Simulation summary

At the SevenNet-0 (machine-learned potential) level, pyrochlore yttrium hafnate (Fd3̄m, #227) (at 4 GPa) (remark: without LO-TO splitting) shows a maximum zone-center phonon frequency (no LO-TO splitting) of 798 cm⁻¹.
At the PET-OMat-S (machine-learned potential) level, Al₃RuW (I4mm, #107) shows a mean atomic volume of 14.6 Å^3/atom.
At the LAK level, MoWSe₆ (P4/mmm, #123) (at 4 GPa) (remark: doubtful) shows a near-Fermi-level density of states (DOS, window half-width ≈ 0.2 eV) of 0.600 states/eV per atom.
According to optB86b-vdW, Cu₂MnSnS₄ (copper manganese tin sulfide) (I4̄2m, #121) (on the lattice of Cu2MnSnSe4) (remark: doubtful) has a near-Fermi-level density of states (DOS, window half-width ≈ 0.2 eV) of 0.117 states/eV per atom and a spin polarization near the Fermi level of 20.92 %.
At the PET-OMat-S (machine-learned potential) level, Rh₅B₄ (P6₃/mmc, #194) (at 5 GPa) shows a mean atomic volume of 10.7 Å^3/atom. In the lab, Rh5B4 (P63/mmc) at ambient pressure shows a volume of 10.72 Å³/atom (diffraction).
According to PBE, Cu₆Ca₂P₅ (I4/mmm, #139) (+1% biaxial strain in the (001) plane) has a mean atomic volume of 15.4 Å^3/atom.
At the rev-vdW-DF2 level, MoZrSe₄ (P6̄m2, #187) (on the lattice of ZrMoS4) shows an average nearest-neighbor distance of 2.581 Å and an average distance from the Se site to its 3 nearest neighbors of 2.581 Å.
According to LDA, HgCdTe₂ (P4/mmm, #123) has a near-Fermi-level density of states (DOS, window half-width ≈ 0.2 eV) of 0.463 states/eV per atom and a mean magnitude of the group velocity on the Fermi surface of 7.179 10⁵ m/s.
According to PBEsol, Ca2AgSn (Amm2) (-0.8% uniaxial strain along [001]) has a near-Fermi-level density of states (DOS, window half-width ≈ 0.2 eV) of 0.505 states/eV per atom and a tension-positive uniaxial stress of -0.460 GPa.
According to vdW-DF-C09, NaScTi2O6 (P4/mmm) has a harmonic mean of the directional hole effective masses of 1.149 m₀.
At the WC level, Pt2Si (Pnma) shows a theoretical band gap of 0.00 eV.
According to PBE, TiAl₂SrO₆ (P4/mmm, #123) has a bulk modulus B0 of 184 GPa.
According to PBEsol, AlAg (Fd3̄m, #227) has a theoretical band gap of 0.00 eV.
According to PBEsol, NbP (niobium phosphide) (I4₁md, #109) (+0.5% biaxial strain in the (001) plane) has a theoretical band gap of 0.00 eV. As measured, unstrained NbP (non-centrosymmetric tetragonal, I41md) has a band gap of 0 eV (metallic, no gap).
According to LDA, V₃Al₃N₈ (P6̄, #174) (+2.25% shear strain between [1-100] and [0001]) has a theoretical band gap of 0.00 eV.
At the PBE level, TiHfN₂ (P4/mmm, #123) shows a near-Fermi-level density of states (DOS, window half-width ≈ 0.2 eV) of 0.417 states/eV per atom and a mean magnitude of the group velocity on the Fermi surface of 7.300 10⁵ m/s.
According to PBE, In₂Ni₃Cu₃Sb₂ (Pmm2, #25) (remark: doubtful: it includes the strain energy of another functional's geometry) has a formation enthalpy of -0.01 eV/atom.
At the LDA level, a sheet of BiSbTe3 shows a unit-cell edge length a of 4.262 Å, an average nearest-neighbor distance of 3.023 Å, a vertical height h between the lowest and highest atoms of 7.404 Å, a shortest Bi–neighbor distance in the first coordination shell of 3.019 Å and a largest Bi–ligand distance in the first coordination shell of 3.203 Å.
At the PBEsol level, Pb4Se3Te (C2/m) (+1.5% biaxial strain in the (100) plane) shows a mean atomic volume of 30.0 Å^3/atom.
According to BLYP, TaP (tantalum phosphide) (P6̄m2, #187) has a near-Fermi-level density of states (DOS, window half-width ≈ 0.2 eV) of 0.173 states/eV per atom and a mean magnitude of the group velocity on the Fermi surface of 3.727 10⁵ m/s.
According to PBE, AlAuSe₂ (P6₃/mmc, #194) has a bulk modulus B0 of 60 GPa.
At the LDA level, trigonal Se (P3221) (at 1.5 GPa) (remark: doubtful: it includes the strain energy of another functional's geometry) shows a ΔH relative to P3121 of 0.03 meV/atom.
According to LDA, tetragonal rutile vanadium dioxide has a mean atomic volume of 9.3 Å^3/atom. Experiment gives it a volume of 9.77 Å³/atom (diffraction).
At the PBE level, Sn5Bi3 (R3m) shows a D_calc of 8.056 g cm⁻³, an average nearest-neighbor distance of 3.155 Å, a unit-cell edge length a of 8.928 Å, a c of 10.93 Å and an average distance from the Sn site to its 3 nearest neighbors of 3.156 Å.
According to PBEsol, Sr₂FeNbO₆ (strontium iron niobate) (P4/mmm, #123) (+3% biaxial strain in the (110) plane) has a mean atomic volume of 12.7 Å^3/atom.
At the PBEsol level, Ga₂InN₃ (P3m1, #156) (+2.25% shear strain between [11-20] and [0001]) shows an average nearest-neighbor distance of 1.982 Å, a shortest N–neighbor distance in the first coordination shell of 1.922 Å and a largest N–ligand distance in the first coordination shell of 2.174 Å.
According to r2SCAN, Ni₄Sc₃YSb₄ (P4̄3m, #215) (at 12 GPa) has a mean atomic volume of 17.7 Å^3/atom.
At the MACE-MPA-0+D3(BJ) (machine-learned potential) level, H₂Mg₂SiO₅ (Imm2, #44) (+1% biaxial strain in the (001) plane) shows a strain energy per atom of 1.039 meV/atom and an average in-plane normal stress (+ tensile, − compressive) of 1.409 GPa.
According to MS2, Pt₂GeSi (P2₁/m, #11) has a near-Fermi-level density of states (DOS, window half-width ≈ 0.2 eV) of 0.253 states/eV per atom.
According to PBE, Cd2SeTe (P3m1) has a G_VRH of 13.28 GPa, a VRH-averaged elastic modulus E of 35.74 GPa, an elastic constant C11 of 57.09 GPa, an elastic constant C12 of 31.31 GPa, an elastic constant C13 of 25.76 GPa and an elastic constant C33 of 66.50 GPa.
According to r²SCAN+D4, MgSe (magnesium selenide) (R3m, #160) has a theoretical minimum direct band gap of 3.385 eV. Measurements on MgSe (zinc blende, F-43m) find a band gap of 4.05 eV (300 K).
At the PET-OMAD-S (machine-learned potential) level, Mn (manganese metal) (Fm3̄m, #225) (at 4 GPa) shows a mean atomic volume of 10.2 Å^3/atom. As measured, Mn (I-43m) at ambient pressure has a volume of 12.20 Å³/atom (diffraction).